crystal, space group, case, functional, remark, result, measured
ScAg₄, #87, at p = 6 GPa, PBEsol, -, (V − V0)/V0 -4.623 %, -
BaTiS₃, #156, at the lattice parameters of BaHfS₃, PW91, -, calculated Eg (direct) 0.945 eV, "unstrained BaTiS3 (quasi-1D hexagonal, P63cm): band gap 0.28 eV (optical absorption)"
BaSr₂Zr₃O₉, #123, -, MACE-MPA-0 (machine-learned potential), without LO-TO splitting, top zone-centre optical mode 792 cm⁻¹, -
KBe₂BO₃Cl₂, #155, -, PBE, -, mean atomic volume 16.8 Å3/atom, -
ordered In₀.₅Ga₀.₅Se, #123, -, r2SCAN, doubtful, mean carrier speed at the Fermi energy 8.459 10⁵ m/s, -
Sn2SeTe, -, sheet, HSE06@PBE, "doubtful: the k-points may have missed a band edge, or a crossing of bands", electron affinity 3.26 eV, -
NaMnAs, #129, [110]–[001] shear strain: +4.5%, PBEsol, -, magnetic moment 0.00 μB/atom, -
K₂ZnZrO₄, #216, at p = 6 GPa, PBEsol+U, -, mean atomic volume 19.2 Å3/atom, -
CaIn₂Sn, #123, -, PET-OMAD-S (machine-learned potential), -, mean atomic volume 25.1 Å3/atom, -
MgZn₅O₆, #164, [11-20] axis strained uniaxially by -3%, rigid-ion Morse (force field), -, strain energy 7.862 meV atom⁻¹; longitudinal stress in uniaxial tension (+) or compression (−) -9.397 GPa, -
SrY₂CoO₅, #71, +2.4% (001) biaxial strain, PBEsol, -, longest O–neighbour distance in the first coordination sphere 2.414 Å; perpendicular strain ε⊥ along the (001) normal -1.484 %, -
Ag₂InGaS₄, #82, [001] axis strained uniaxially by -0.8%, PBE, -, mean atomic volume 23.6 Å3/atom, -
Ba₄GaTaO₈, #12, -, PBEsol, -, reciprocal of the direction-averaged inverse hole effective mass 2.945 mₑ, -
LaAgZn, P-6m2, -, vdW-DF, without LO-TO splitting, top zone-centre optical mode 171 cm⁻¹, -
In₂GaAlAs₄, #8, -, SevenNet-0 (machine-learned potential), -, mean atomic volume 26.7 Å3/atom, -
LaFe₂SbO₆, #155, -, SevenNet-0 (machine-learned potential), not the ground state, mean atomic volume 12.2 Å3/atom, -
monoclinic NaOH, P21/m, -, PBE+D4, -, effective mass of electrons 0.48 mₑ, -
NbMo₃S₈, #25, [001] axis strained uniaxially by +3%, GFN1-xTB (tight binding), doubtful: it relaxed to a cell whose proportions differ from the given one's by over 8%, DOS near EF (about ±0.4 eV) 0.317 states/eV per atom; strain energy 6.085 meV atom⁻¹; longitudinal stress in uniaxial tension (+) or compression (−) 3.548 GPa, -
PtPd₂Ni₃Si₃, #6, -, r²SCAN+rVV10, doubtful: it includes the strain energy of another functional's geometry, enthalpy of formation -0.57 eV atom⁻¹, -
SnPtS₂Se₂, -, "sheet, uniaxially strained in-plane by +0.5%, normal to a shortest lattice vector", GLLB-SC, -, effective mass of electrons 0.50 mₑ, -
Bi₂Sb₄Se₆Te₃, -, sheet, RPBE, -, enthalpy of formation -0.24 eV atom⁻¹, -
Heusler FeCo₂Ge, #225, -, PBE, -, magnetic moment 1.37 μB/atom, "saturation moment per atom 1.42 μB (polycrystal, saturation magnetisation at 5 K)"
monoclinic AlNbO4, C2/m, +1.5% biaxial strain in the (100) plane, HSE06@PBE, -, calculated band-gap energy 5.44 eV, -
Ga₈Te₂Se₅S, #156, "uniaxial ε_[11-20] = -1.5%, ε⊥ = 0", PBE+D3(BJ), -, reciprocal of the direction-averaged inverse hole effective mass 0.265 mₑ; strain energy 1.811 meV atom⁻¹; longitudinal stress in uniaxial tension (+) or compression (−) -1.388 GPa, -